tetragonal Au4Zn2Al [I4/mmm, #139], +2.4% biaxial strain in the (001) plane by PBEsol → atomic volume 16.8 Å³ per atom
tetragonal TaRu8 [I4/mmm, #139], +1% uniaxial strain along [001] by r2SCAN → density of states within about 0.2 eV of the Fermi energy 1.089 states/eV per atom, E_strained − E_unstrained 1.289 meV/atom, σ (uniaxial, tension positive) 3.019 GPa
tetragonal FePt2Ni [P4/mmm, #123], -0.75% biaxial strain in the (001) plane by HSE06 → computed band-gap energy 0.00 eV
rhombohedral Ti2Mo2C3N [R-3m, #166] by PBEsol+DMFT → largest screened d-shell local moment in the paramagnetic phase 0.063 μB, largest instantaneous d-electron local moment 1.731 μB, quasi-particle mass in units of the bare band mass 1.100
orthorhombic BaPbSn2O6 [Pmm2, #25], -4.5% biaxial strain in the (010) plane, other dimensions held by PBEsol → effective mass of electrons 0.28 m₀
CaTi2O4-type MgAl2O4 by PBEsol+D3 (remark: doubtful: it includes the strain energy of another functional's geometry) → E_f -3.02 eV atom⁻¹; vs experimental value: MgAl2O4 (Fd-3m): formation enthalpy -548.76 kcal/mol (298 K)
beta-UCdO4, +2.4% uniaxial strain along [001] by HISS → computed band-gap energy 4.59 eV
triclinic C18H12N4 [P-1, #2], at 0.5 GPa by HSE06+D3 (remark: doubtful) → directional harmonic mean hole mass ⟨1/mh*⟩⁻¹ 0.794 m₀
monoclinic Ca3Cd2Ge4 [C2/m, #12], on the lattice of Ca3In2Ge4 by MS-B86bl → computed band-gap energy 0.00 eV
monoclinic WAg2Ni2 [C2/m, #12], -2% biaxial strain in the (001) plane by PBEsol+DMFT → computed band-gap energy 0.00 eV
rhombohedral Ti2Al3Ir3 [R-3m, #166] by r2SCAN → atomic volume 14.8 Å³ per atom
orthorhombic BaGa2B2O7 [Cmcm, #63] by HSE06 → a-axis lattice constant 11.79 Å, b lattice parameter 8.701 Å, unit cell dimension c 5.841 Å, D_calc 4.549 g/cm³, average nearest-neighbor distance 1.636 Å, shortest bond length from Ba to its first coordination sphere 2.735 Å; vs experimental value: a = 11.743, b = 8.708, c = 5.804 Å (X-ray powder diffraction, on the paper's own axes)
BaFCl [P4/nmm] by PBEsol → static relative permittivity 8.9
trigonal Ti2Ni4ZnAl [P-3m1, #164], on the lattice of Hf2Ni4ZnAl by SevenNet-0 (machine-learned potential) → single-crystal elastic constant C44 26.07 GPa, Poisson's ratio (Voigt–Reuss–Hill average) 0.367, vL (polycrystal) 4.998 km/s, isotropic aggregate VS 2.293 km/s, θD from the mean sound velocity 315.9 K
GaSCl [R3m] by RS-DDH → computed smallest direct gap 4.514 eV
Be4CdSe2Te3 [R3m] by r2SCAN → atomic volume 22.7 Å³ per atom
pyrite-type SiN2 by PET-OMat-S (machine-learned potential) → atomic volume 7.5 Å³ per atom
α-cristobalite SiO2 [P41212], +4.5% shear strain between [001] and [100] by HSE06 → effective mass of electrons 0.55 m₀; vs experimental value: SiO2 (amorphous): electron mass 0.5 m_e (film, tunnelling effective mass, thermally grown thin oxide, Fowler-Nordheim tunnelling)
Y4Pt4GaSn [P4/mnc] by r2SCAN → density of states within about 0.4 eV of the Fermi energy 0.518 states/eV per atom, total energy with respect to the P4/m-ordered phase -4.089 meV/atom
rhombohedral ScGe3O6H3 [R3m, #160], at 1.5 GPa by GLLB-SC → effective mass of electrons 0.88 m₀
Ta2GaC [R-3m] by r2SCAN-L → density of states within about 0.2 eV of the Fermi energy 0.471 states/eV per atom, Fermi-surface average of vF 4.996 10⁵ m/s
trigonal V2Re7 [P-3m1, #164], -1.6% biaxial strain in the (0001) plane by r2SCAN → a-axis lattice constant 4.268 Å, unit cell dimension c 8.073 Å, D_calc 18.33 g/cm³, average nearest-neighbor distance 2.598 Å, shortest bond length from V to its first coordination sphere 2.601 Å, largest V–ligand distance in the first coordination shell 2.704 Å
Pd2Ge [P4/nmm] by SG4 → atomic volume 15.1 Å³ per atom
Al3NiRu [P3m1] by PET-OMat-S (machine-learned potential) → single-crystal elastic constant C44 63.20 GPa, Poisson's ratio (Voigt–Reuss–Hill average) 0.292, vL (polycrystal) 6.457 km/s, isotropic aggregate VS 3.502 km/s, θD from the mean sound velocity 473.5 K
monoclinic BiSb3As4S4 [Cm, #8] by PET-MAD-S 1.6+D3(BJ) (machine-learned potential) → atomic volume 24.6 Å³ per atom
monoclinic SnZnSeTe [Cc, #9] by PBEsol → avg. NN distance at the Sn site (4 neighbors) 2.972 Å
orthorhombic SNF3 [Pnma, #62], at 4 GPa by r2SCAN+D3(BJ) → directional harmonic mean hole mass ⟨1/mh*⟩⁻¹ 2.095 m₀
tetragonal Ru4CoAu4 [I4/mmm, #139] by optB88-vdW → net spin moment 0.35 μ_B/atom
orthorhombic Mo3ReS6Te2 [Imm2, #44], +0.75% biaxial strain in the (010) plane by rev-vdW-DF2 → atomic volume 19.7 Å³ per atom
Sc4AsS4 [C2/m], +4.5% uniaxial strain along [100] by MACE-MPA-0 (machine-learned potential) → E_strained − E_unstrained 11.60 meV/atom, σ (uniaxial, tension positive) 3.937 GPa
monoclinic Pb2STe [P2/m, #10] by r2SCAN → total energy with respect to the C2/m-ordered phase 51.31 meV/atom
monoclinic Ag6Si2O7 [P2/c, #13] by HSE06 (remark: doubtful: the cell may not be fully relaxed) → median of the energy distribution of optical transitions 7.256 eV